SSeZr (P3m1) | rev-vdW-DF2 | C33: 39.94 GPa | C44: 11.31 GPa
CdS2Sn (P4/mmm) | rVV10 | C33: 121.7 GPa | C44: 21.90 GPa
MgBe3O4 (P3m1) | DFT-PBE | C33: 395.2 GPa | C44: 48.58 GPa
BP (R-3m) | r²SCAN+D3(BJ)+SOC | C33: 431.5 GPa | C44: 154.0 GPa
Mg (R-3m) | DFT (LDA) | C33: 77.20 GPa | C44: 21.20 GPa | Poisson's ratio ν_H in the Hill approximation: 0.273 | polycrystalline longitudinal elastic wave velocity v_l: 6.230 km/s | S-wave velocity of the polycrystalline material: 3.483 km/s | Θ_D (elastic): 414.7 K [experiment: Mg (P63/mmc): Poisson's ratio = 0.29 (polycrystal, 295 K), transverse speed of sound = 3.05 km/s (polycrystal, 295 K); Mg (hcp, P63/mmc): longitudinal speed of sound = 5797 m/s (polycrystal), Debye temperature = 405 K (calorimetric, low-temperature limit (0 K))]
Bi3OTe2 (P-3m1) | PBE+D3(BJ) | C33: 79.21 GPa | C44: 19.24 GPa
GePb2 (I-4m2) | DFT (LDA) | C33: 58.92 GPa | C44: 25.85 GPa
IMg2P (R3m), constrained to the Mg2PBr lattice | PBE+D3 | C33: 63.19 GPa | C44: 9.95 GPa
GaP (P-6m2) | rev-vdW-DF2 | C33: 17.08 GPa | C44: 7.37 GPa | Poisson's ratio ν_H in the Hill approximation: 0.269 [experiment: GaP (F-43m): Poisson's ratio = 0.31 (single crystal)]
HSi (P-3m1) | rev-vdW-DF2 | C33: 13.51 GPa | C44: 9.73 GPa | Poisson's ratio ν_H in the Hill approximation: 0.186
As2CaO6 (P-31m) | DFT (r2SCAN) | C33: 161.0 GPa | C44: 56.08 GPa | Poisson's ratio ν_H in the Hill approximation: 0.266 | polycrystalline longitudinal elastic wave velocity v_l: 7.163 km/s | S-wave velocity of the polycrystalline material: 4.046 km/s | Θ_D (elastic): 593.1 K
Br2HfKP (P-6m2) | DFT-PBEsol | C33: 69.14 GPa | C44: 18.11 GPa | Poisson's ratio ν_H in the Hill approximation: 0.414 | harmonic average of the effective mass of holes over crystal directions: 1.127 m_e
AlInN2 (P3m1) | DFT-PBE | C33: 317.9 GPa | C44: 62.36 GPa | Poisson's ratio ν_H in the Hill approximation: 0.285 | empirical Vickers hardness estimate: 11.41 GPa | polycrystalline longitudinal elastic wave velocity v_l: 6.878 km/s | S-wave velocity of the polycrystalline material: 3.769 km/s
NTa (P-6m2), constrained to the VN lattice | DFT-PBE | C33: 1667 GPa | C44: 503.1 GPa
Cd3SSe3Zn (R3m) | DFT-PBE | C33: 83.04 GPa | C44: 15.57 GPa | Poisson's ratio ν_H in the Hill approximation: 0.338 | polycrystalline longitudinal elastic wave velocity v_l: 3.782 km/s | S-wave velocity of the polycrystalline material: 1.870 km/s | Θ_D (elastic): 208.0 K
Cl2Mg (P6_3/mmc) | DFT-PBEsol | C33: 143.0 GPa | C44: 15.14 GPa
Sn2GeSi (P-4m2) | r²SCAN+rVV10 | C33: 99.42 GPa | C44: 48.93 GPa | Poisson's ratio ν_H in the Hill approximation: 0.240 | empirical Vickers hardness estimate: 5.912 GPa | polycrystalline longitudinal elastic wave velocity v_l: 4.763 km/s | S-wave velocity of the polycrystalline material: 2.784 km/s
CaSSbY (P4/mmm) | DFT-PBEsol | C33: 140.6 GPa | C44: 29.57 GPa
InN2Sc (P4/mmm) | DFT-PBEsol | C33: 310.9 GPa | C44: 129.2 GPa | Poisson's ratio ν_H in the Hill approximation: 0.242 | polycrystalline longitudinal elastic wave velocity v_l: 7.378 km/s | S-wave velocity of the polycrystalline material: 4.302 km/s | Θ_D (elastic): 621.5 K
α-GeTe (R3m) | RPBE | C33: 21.53 GPa | C44: 17.08 GPa
CoRuSi4 (P4/mmm) | DFT (r2SCAN) | C33: 253.8 GPa | C44: 106.1 GPa
BN (P-6m2) | DFT (LDA) | C33: 36.15 GPa | C44: 7.23 GPa
AlGa2P3 (P3m1) | DFT-PBE | C33: 162.4 GPa | C44: 44.01 GPa | Poisson's ratio ν_H in the Hill approximation: 0.238 | empirical Vickers hardness estimate: 7.508 GPa | polycrystalline longitudinal elastic wave velocity v_l: 6.486 km/s | S-wave velocity of the polycrystalline material: 3.802 km/s
MgPbS2 (R-3m) | DFT-PBEsol | C33: 116.9 GPa | C44: 45.93 GPa | Poisson's ratio ν_H in the Hill approximation: 0.277 | polycrystalline longitudinal elastic wave velocity v_l: 4.508 km/s | S-wave velocity of the polycrystalline material: 2.504 km/s | Θ_D (elastic): 298.6 K
SSeZn2 (R3m) | DFT (LDA) | C33: 141.3 GPa | C44: 29.31 GPa | Poisson's ratio ν_H in the Hill approximation: 0.311 | polycrystalline longitudinal elastic wave velocity v_l: 4.973 km/s | S-wave velocity of the polycrystalline material: 2.604 km/s | Θ_D (elastic): 318.7 K
AlB2InN4 (P-4m2) | DFT-PBEsol | C33: 467.3 GPa | C44: 149.4 GPa | Poisson's ratio ν_H in the Hill approximation: 0.259 | polycrystalline longitudinal elastic wave velocity v_l: 9.201 km/s | S-wave velocity of the polycrystalline material: 5.250 km/s | Θ_D (elastic): 836.1 K
In2GaAlO6 (P-6m2) | DFT-PBEsol | C33: 298.2 GPa | C44: 101.9 GPa | Poisson's ratio ν_H in the Hill approximation: 0.310 | polycrystalline longitudinal elastic wave velocity v_l: 6.970 km/s | S-wave velocity of the polycrystalline material: 3.655 km/s | Θ_D (elastic): 543.0 K
Pb3S2Se (P-3m1) | DFT-PBE | C33: 77.64 GPa | C44: 43.87 GPa | Poisson's ratio ν_H in the Hill approximation: 0.260 | polycrystalline longitudinal elastic wave velocity v_l: 3.509 km/s | S-wave velocity of the polycrystalline material: 1.999 km/s | Θ_D (elastic): 216.5 K
Ga3As2Sb (I-4m2) | DFT (r2SCAN) | C33: 104.3 GPa | C44: 48.38 GPa | Poisson's ratio ν_H in the Hill approximation: 0.240 | empirical Vickers hardness estimate: 6.159 GPa | polycrystalline longitudinal elastic wave velocity v_l: 4.710 km/s | S-wave velocity of the polycrystalline material: 2.753 km/s
O6Sn2SrZn (R3) | DFT-PBEsol | C33: 145.1 GPa | C44: 29.08 GPa | Poisson's ratio ν_H in the Hill approximation: 0.338 | polycrystalline longitudinal elastic wave velocity v_l: 5.354 km/s | S-wave velocity of the polycrystalline material: 2.647 km/s | Θ_D (elastic): 378.0 K
InGaAlAs3 (P3m1) | DFT-PBEsol | C33: 129.6 GPa | C44: 30.87 GPa | Poisson's ratio ν_H in the Hill approximation: 0.271 | empirical Vickers hardness estimate: 5.287 GPa | polycrystalline longitudinal elastic wave velocity v_l: 4.758 km/s | S-wave velocity of the polycrystalline material: 2.669 km/s
Zn4InScO7 (P63/mmc) | DFT-PBE | C33: 213.2 GPa | C44: 42.80 GPa